Computed values

| Formula | Symmetry | Case | Functional | Remark | Result | measured |
|---|---|---|---|---|---|---|
| Rb2HfCl2I4 | C2/m | - | WC | doubtful | average electron effective mass 1.42 m_e | - |
| NOF | P212121 | at 4.5 GPa | HSE06+D3(BJ) | doubtful: the cells may differ in a second way, such as a distortion that only some of them made, so their differences needn't come from the stated change | computed direct gap E_g,dir 4.372 eV | - |
| monoclinic Ag2HgSiOTe3 | Cm, No. 8 | - | MACE-MPA-0 (machine-learned potential) | - | lowest ω_opt(Γ) (< 0 if imaginary) 23.47 cm-1 | - |
| wurtzite InP | - | -0.75% [1-100] uniaxial strain | Vashishta (force field) | without LO-TO splitting | highest optical phonon frequency at Γ 359 cm-1 | unstrained InP (zincblende, F-43m): highest zone-centre phonon = 308.2 cm⁻¹ (4.2 K, quoted from earlier work) |
| tetragonal Ba3Lu2O7 | I4/mmm, No. 139 | - | HSE06 | - | V/N 17 Å^3/atom | - |
| B5N3PAs | Imm2 | +3% biaxial strain in the (100) plane | PBEsol | - | lowest ω_opt(Γ) (< 0 if imaginary) 154.1 cm-1 | - |
| orthorhombic Ni5Al | Cmmm, No. 65 | - | PBEsol | - | V/N 11 Å^3/atom | - |
| orthorhombic AgTlTe | Cmcm, No. 63 | - | HSE06 | - | average electron effective mass 0.12 m_e | - |
| Sr2ZnCd3Sn2Si2 | C2 | - | PET-OMat-S (machine-learned potential) | without LO-TO splitting | highest optical phonon frequency at Γ 296 cm-1 | - |
| cubic MgRuNiAl | F-43m, No. 216 | - | LAK | - | V/N 14 Å^3/atom | - |
| triclinic TaTiMo10 | P-1, No. 2 | - | EAM (force field) | - | V/N 16 Å^3/atom | - |
| trigonal Zn3S2Te | P3m1, No. 156 | - | PET-MAD-S 1.6 (machine-learned potential) | - | V/N 22 Å^3/atom | - |
| MgScPtZn | F-43m | - | HSE06 | without LO-TO splitting | highest optical phonon frequency at Γ 271 cm-1 | - |
| orthorhombic InGa3NP2As | Pmm2, No. 25 | - | r2SCAN | - | average Ga nearest-neighbor distance 2.089 Å | - |
| Si2CSn | Fmm2 | - | PBEsol | - | computed E_gap 0.0 eV | - |
| tetragonal FeCo2Sn4 | I4/mmm, No. 139 | - | MACE-MPA-0 (machine-learned potential) | - | elastic constant C44 19.59 GPa; Hill-averaged Poisson ratio 0.351; polycrystalline longitudinal sound velocity 3.538 km/s; polycrystalline shear wave velocity 1.697 km/s; θ_D from elastic constants 218.1 K | - |
| monoclinic Zn4SeS2Te | Cm, No. 8 | +3.6% strain along [100], no Poisson relaxation | r2SCAN+D4 | - | computed direct gap E_g,dir 1.049 eV | - |
| orthorhombic Nb3V2Cr | Cmmm, No. 65 | +2.4% isotropic strain within the (001) plane | r2SCAN | - | density of states within about 0.2 eV of the Fermi energy 1.382 states/eV per atom; elastic strain energy 12.53 meV atom⁻¹; average in-plane stress (tensile positive) 5.328 GPa | - |
| A15 Nb3Au | - | - | PBEsol+DMFT | - | maximum dynamically screened moment of a d shell in the paramagnetic state 0.201 μB; maximum equal-time d-shell moment 1.757 μB; effective mass enhancement 1.164 | - |
| Pt8NiAu | P4/m | - | EAM (force field) | - | G_VRH 62.50 GPa; E_VRH 174.1 GPa; frequency of the highest optical mode at Γ in the computed cell 188.1 cm-1; mixing energy relative to Pt4Au and Pt4Ni in the I4/m structure 4.274 meV atom⁻¹; Hill-averaged Poisson ratio 0.393; polycrystalline longitudinal sound velocity 4.164 km/s | - |
| baddeleyite-type TiO2 | - | under +1.5% shear between [100] and [010] | LDA | - | elastic strain energy 1.004 meV atom⁻¹; shear stress 2.312 GPa | - |
| rhombohedral Y2RuNi3 | R-3m, No. 166 | - | TM | - | V/N 16 Å^3/atom | - |
| rhombohedral COS | R3m, No. 160 | - | rev-vdW-DF2 | - | lowest ω_opt(Γ) (< 0 if imaginary) 104.0 cm-1 | - |
| orthorhombic Sc3NiCu2 | Cmmm, No. 65 | under 8 GPa pressure | HSE06 | without LO-TO splitting | highest optical phonon frequency at Γ 267 cm-1 | - |
| monoclinic Ca4Se2BrCl3 | Cm, No. 8 | - | r2SCAN | doubtful | average electron effective mass 0.67 m_e | - |
| monoclinic WRuN | P2/m, No. 10 | - | PBEsol | - | polycrystalline longitudinal sound velocity 6.125 km/s; polycrystalline shear wave velocity 3.193 km/s; θ_D from elastic constants 473.2 K | - |
| HfTi2Ga | Pmmm | - | HSE06 | - | formation enthalpy -0.2 eV atom⁻¹ | - |
| SrCa3Pt6Cu2 | R3m | - | PET-OMat-S (machine-learned potential) | - | V/N 19 Å^3/atom | - |
| AuBO2 | Cc | - | r2SCAN | - | formation enthalpy -1.5 eV atom⁻¹ | - |
| V4Cr | R-3m | +1.5% shear strain between [11-20] and [0001] | PBEsol | - | lowest ω_opt(Γ) (< 0 if imaginary) 217.6 cm-1 | - |
| Ta2VB4 | Immm | - | HSE06 | - | computed E_gap 0.0 eV | - |
| tetragonal YAg2Si2 | I4/mmm, No. 139 | - | HSE06 | - | density of states within about 0.2 eV of the Fermi energy 0.172 states/eV per atom | - |